First-principles data

| crystal | symmetry | case | lab value | functional | remark | highest zone-center phonon [cm-1] |
|---|---|---|---|---|---|---|
| ilmenite CdSnO3 | R-3 | +1.2% biaxial strain in the (10-10) plane | - | r2SCAN | without LO-TO splitting | 614 |
| Ag4SrAs2 | R-3m, #166 | - | - | PET-OMat-S (machine-learned potential) | without LO-TO splitting | 150 |
| CaTl2SiSe4 | I-42m | - | - | PBEsol | without LO-TO splitting | 389 |
| NOClF4 | I4cm, #108 | - | - | r2SCAN+D3(BJ) | without LO-TO splitting | 2281 |
| K2YO6I | Fm-3m, #225 | - | - | rVV10 | without LO-TO splitting | 745 |
| V2NiSi2 | Immm | - | - | PBEsol | without LO-TO splitting | 548 |
| rocksalt zinc oxide | Fm-3m, #225 | +0.5% axial strain in the [001] direction | unstrained ZnO (P63mc): highest zone-centre phonon 551.7 cm⁻¹ (single crystal, 10 K, inelastic neutron scattering) | PBEsol | without LO-TO splitting | 243 |
| CsK2Rb2F5 | C2/m | -3% uniaxial strain along [001], other dimensions held | - | r2SCAN | without LO-TO splitting | 255 |
| Cd4SSeTe2 | R3m | - | - | PBEsol | without LO-TO splitting | 264 |
| Rb2LiInBr2Cl4 | P-1 | - | - | PBEsol | without LO-TO splitting | 332 |
| ordered Ba0.75Ca0.25Te | Cmmm, #65 | (001)-plane biaxial strain: -2% | - | PBEsol | without LO-TO splitting | 159 |
| ordered ZnGePSb0.5As0.5 | P1, #1 | (001)-plane biaxial strain: +0.8% | - | PBEsol | without LO-TO splitting | 357 |
| ScNb3Zr2 | P-62m | on the lattice of ScHf3Zr2 | - | PBEsol | without LO-TO splitting | 209 |
| LiZn2ScSe4 | I-42m, #121 | at p = 0.5 GPa | - | r2SCAN | without LO-TO splitting | 358 |
| L12 ZrPt3 | Pm-3m, #221 | (001)-plane biaxial strain: -1.5% | - | LDA | without LO-TO splitting | 202 |
| ZrTe (zirconium monotelluride) | P4/nmm, #129 | - | - | vdW-DF3-opt1 | without LO-TO splitting | 192 |
| Rb2CrBr4 | I4/mmm, #139 | - | - | r2SCAN | without LO-TO splitting | 216 |
| TiSnTe4 | P3m1, #156 | - | - | rVV10 | without LO-TO splitting | 217 |
| Pt5Ga | Cmmm, #65 | - | - | PBEsol | without LO-TO splitting | 193 |
| ordered Cs1.5Li1.5As | R-3m, #166 | - | - | MACE-MPA-0 (machine-learned potential) | without LO-TO splitting | 466 |
| 4H-germanium | - | (11-20)-plane biaxial strain: +3.6% | unstrained Ge (diamond cubic, Fd-3m): highest zone-centre phonon 300.5 cm⁻¹ (300 K, micro-Raman spectroscopy) | Tersoff (force field) | without LO-TO splitting | 320 |
| ordered Hf0.5Zr1.5Ga | Fmm2, #42 | - | - | MACE-MPA-0 (machine-learned potential) | without LO-TO splitting | 170 |
| WNb2Rh3 | P4/mmm, #123 | - | - | PBEsol | without LO-TO splitting | 223 |
| BaPt2As | I-42d, #122 | ε = -3% along [110], all other strain components zero | - | r2SCAN | without LO-TO splitting | 328 |
| BaCa2O3 | Immm, #71 | - | - | PBEsol | without LO-TO splitting | 478 |
| half-Heusler ScAuPb | - | - | - | PET-MAD-S 1.6 (machine-learned potential) | without LO-TO splitting | 185 |
| GdGaO3 (gadolinium orthogallate) | R-3c, #167 | - | - | MACE-MPA-0 (machine-learned potential) | without LO-TO splitting | 684 |
| PbVO2H | P4/mmm, #123 | - | - | PBEsol | not the ground state; doubtful; without LO-TO splitting | 1064 |
| Ba2Pb2As2O | I4/mmm, #139 | - | - | HSE06 | without LO-TO splitting | 199 |
| ordered Ga0.2Al0.8N | Immm, #71 | - | - | r2SCAN | without LO-TO splitting | 803 |
| Ga5PBi2Sb2 | R3m | - | - | MACE-MPA-0 (machine-learned potential) | without LO-TO splitting | 326 |
| Ba2GaNbO6 | I4/mmm | on the lattice of Sr2GaNbO6 | - | MACE-MPA-0+D3(BJ) (machine-learned potential) | without LO-TO splitting | 834 |